Simulation summary

When rhombohedral CGe3Sn2Zr2 (#160) is calculated with DFT-PBEsol, the cell volume per atom is 24.2 Å³/atom. We ran PET-OMat-S (machine-learned potential) on ZrO2 (P42/nmc) and found that its cell volume per atom is 11.6 Å³/atom. In experiments on it, the volume is 11.16 Å³/atom (diffraction).